Formula, Space group, expt., Theory, Volume per atom [Å^3/atom]
tetragonal In₂Pt₆BP, I4mm, -, DFT (r2SCAN), 17
tetragonal TaIrCuO₆, P4₂nm, -, DFT (r2SCAN), 11
NdCuS2, P21/c, volume 19.83 Å³/atom (diffraction), DFT (r2SCAN), 20
HoFe2Si2, I4/mmm, -, DFT (r2SCAN), 15
hexagonal CoFe₃Nb₂, P6₃/mmc, -, DFT (r2SCAN), 14
tetragonal AgPd₂Co, P4/mmm, -, DFT (r2SCAN), 15
trigonal TiNa₂K₃F₉, P-3m1, -, DFT (r2SCAN), 15
orthorhombic Al₈V₅, Fmm2, -, DFT (r2SCAN), 15
KMn2PdBr8, P-1, -, r²SCAN+U+rVV10, 29
trigonal La₃SI₇, P3m1, -, r²SCAN+rVV10, 44
cubic PdSb₃, Im-3, -, r²SCAN+rVV10, 26
monoclinic MnV₁₀, C2/m, -, DFT (r2SCAN), 13
monoclinic SnPt₂Sr₂, C2/c, -, DFT (r2SCAN), 25
monoclinic BaAgKCl₄, P2₁/m, -, r²SCAN+rVV10, 29
tetragonal WRb₂I₂Br₄, I4/mmm, -, r²SCAN+U+rVV10, 35
trigonal NpInHgI₆, P312, -, r²SCAN+U, 52
rhombohedral barium selenite, R3c, -, DFT (r2SCAN), 16
orthorhombic IrRhRuW, Pmmm, -, DFT (r2SCAN), 14
monoclinic Ca₆AsP₂I₃, C2/m, -, r²SCAN+rVV10, 30
tetragonal PaFeGe₂O₈, I-4m2, -, r²SCAN+U, 12
Ba3OS2, P-3m1, -, r²SCAN+rVV10, 28
monoclinic Bi₂Hg, C2/c, -, r²SCAN+rVV10, 31
monoclinic Pd₂Fe₂Hf₃As₄, Pm, -, DFT (r2SCAN), 17
monoclinic Ga₃CuZr₃, C2/m, -, DFT (r2SCAN), 18